With r2SCAN, we obtain for rhombohedral perovskite KNbO₃ (+0.8% biaxial strain in the (11-20) plane) (remark: without LO-TO splitting) a top zone-centre optical mode of 599 1/cm. Experimentally, unstrained KNbO3 (R3m) has a highest zone-centre phonon of 600 cm⁻¹ (A1(TO) frequency).
Calculations on Ag₃Pt (Pm-3m) (at 2 GPa) with LDA (remark: without LO-TO splitting) yield a top zone-centre optical mode of 202 1/cm.
With AM05, we obtain for CaLa3 (P-6m2) (remark: without LO-TO splitting) a top zone-centre optical mode of 126 1/cm.
With PBEsol, we obtain for Zn2Sb (P63/mmc) (remark: without LO-TO splitting) a top zone-centre optical mode of 167 1/cm.
With PET-MAD-S 1.6 (machine-learned potential), we obtain for RuTa₂ (P-3m1) (remark: without LO-TO splitting) a top zone-centre optical mode of 185 1/cm.
With PBEsol, we obtain for AuSSrTe₂Y (Cmcm) (on the lattice of SrLaAuSTe2) (remark: without LO-TO splitting) a top zone-centre optical mode of 209 1/cm.
Calculations on InLiPdTi (F-43m) with SevenNet-l3i5 (machine-learned potential) (remark: without LO-TO splitting) yield a top zone-centre optical mode of 335 1/cm.
With MACE-MPA-0 (machine-learned potential), we obtain for Ru₂V (Immm) (-1.6% biaxial strain in the (100) plane) (remark: without LO-TO splitting) a top zone-centre optical mode of 203 1/cm.
Calculations on AsBaO₃ (Fm-3m) with HSE06 (remark: without LO-TO splitting) yield a top zone-centre optical mode of 630 1/cm.
With MACE-MPA-0 (machine-learned potential), we obtain for beta-CoGa (+1% biaxial strain in the (111) plane) (remark: without LO-TO splitting) a top zone-centre optical mode of 213 1/cm.
With PBEsol, we obtain for Cu2IrHg (P4/mmm) (on the lattice of Cu2IrZn) (remark: without LO-TO splitting) a top zone-centre optical mode of 273 1/cm.
With HSE06, we obtain for AlB2-type B₂Sc (P6/mmm) (+1.6% biaxial strain in the (0001) plane) (remark: without LO-TO splitting) a top zone-centre optical mode of 783 1/cm.
With LDA, we obtain for F₆GaV (R-3) (+2.25% biaxial strain in the (0001) plane) (remark: doubtful: it relaxed to a cell whose proportions differ from the given one's by over 8%; without LO-TO splitting) a top zone-centre optical mode of 619 1/cm.
With r2SCAN, we obtain for WNi4 (I4/mmm) (remark: without LO-TO splitting) a top zone-centre optical mode of 282 1/cm.
With rVV10, we obtain for orthorhombic S₂Si (Ibam) (+3% uniaxial strain along [100]) (remark: doubtful: it relaxed to a cell whose proportions differ from the given one's by over 8%; without LO-TO splitting) a top zone-centre optical mode of 588 1/cm. In the lab, unstrained S2Si (bulk chain structure of edge-sharing tetrahedra, Ibam) shows a highest zone-centre phonon of 630 cm⁻¹ (Raman).
With HSE06+D3(BJ), we obtain for O₂S (C2/c) (remark: doubtful: it relaxed to a cell whose proportions differ from the given one's by over 8%; without LO-TO splitting) a top zone-centre optical mode of 953 1/cm. Experimentally, O2S (Aea2) has a highest zone-centre phonon of 1322 cm⁻¹ (infrared absorption).
Calculations on AuPtSr₄ (P4/mmm) with MACE-MPA-0 (machine-learned potential) (remark: without LO-TO splitting) yield a top zone-centre optical mode of 125 1/cm.
With SevenNet-l3i5 (machine-learned potential), we obtain for As₂CdP₂Sr₄Zn (Pm) (remark: without LO-TO splitting) a top zone-centre optical mode of 327 1/cm.
Calculations on LaO₂Y (R-3m) (at 4.5 GPa) with r2SCAN (remark: without LO-TO splitting) yield a top zone-centre optical mode of 592 1/cm.
Calculations on Ca₂CuNPt (P4/mmm) with PET-OMat-S (machine-learned potential) (remark: without LO-TO splitting) yield a top zone-centre optical mode of 693 1/cm.
Calculations on HO₂Rh (Pmn2₁) with rVV10 (remark: without LO-TO splitting) yield a top zone-centre optical mode of 3500 1/cm.
Calculations on WPtAgAl (F-43m) with BLYP (remark: without LO-TO splitting) yield a top zone-centre optical mode of 220 1/cm.
With r2SCAN, we obtain for CdMgSSe (R3m) (remark: without LO-TO splitting) a top zone-centre optical mode of 365 1/cm.
Calculations on AlIn₂N₅Sc₂ (R-3m) (at 1.5 GPa) with r2SCAN (remark: without LO-TO splitting) yield a top zone-centre optical mode of 686 1/cm.